Simulation summary

spinel Ga2O4Zn in Fd-3m, #227 by r2SCAN meta-GGA => volume per atom 10.3 Å^3/atom
intermetallic ZrGa2(118) in I41/amd, #141 by r2SCAN+rVV10 => E_surf 1.64 J m-2
Sr2TiPt7As3 in I-4m2 by r2SCAN meta-GGA => volume per atom 18.7 Å^3/atom
SnTa2O6 (tin tantalum oxide) in Pnma, #62 by r2SCAN meta-GGA => volume per atom 13.8 Å^3/atom [observed: SnTa2O6 (Cc): volume 12.85 Å³/atom (diffraction)]
ordered TiGe0.125Si0.875 in P-1, #2, point defect C_{i} by r2SCAN meta-GGA => E_bind (single C interstitial) -1.56 eV, volume change on inserting one C atom 4.9 Å^3, change in total magnetic moment of the cell on adding one C atom 0.00 Bohr magnetons
S2SeY4(0001) in R-3m, #166 by r2SCAN meta-GGA => E_surf 1.04 J m-2
CeRhGe3 in I4mm, (100) surface by r2SCAN meta-GGA => E_vac − EF 3.93 eV
Pb2ZrSe4 in Pbam by HSE06 hybrid DFT => calculated direct band gap 1.39 eV, calculated SOC-corrected band gap 1.18 eV
intermetallic Fe3CoAl in Cm, #8 by r2SCAN meta-GGA => G 85 GPa, Young's modulus 216 GPa
AcHf2N3 (actinium hafnium nitride) in Immm, #71, (001) facet by RPBE => RPBE adsorption energy of H -0.65 eV, OH adsorption energy using the revised PBE functional of Hammer, Hansen and Nørskov -1.79 eV, E_ads(H) − E_ads(OH) (RPBE) 1.14 eV
intermetallic Fe2CoSn in F-43m, #216 by r2SCAN meta-GGA => incompressibility 154 GPa
Cu2GeHgS3Te in Cm, #8, point defect Mo_{Cu} by a hydrogen-like model (on r2SCAN's band mass) (remark: a hydrogen-like estimate) => donor ionization energy 0.01 eV